| crystal | symmetry | experimental value | method | calculated band-gap energy [eV] |
|---|---|---|---|---|
| lanthanum tungsten nitride (LaWN$_3$) | R3c | band gap 1.2 eV (powder) | DFT-HSE06 | 2.08 |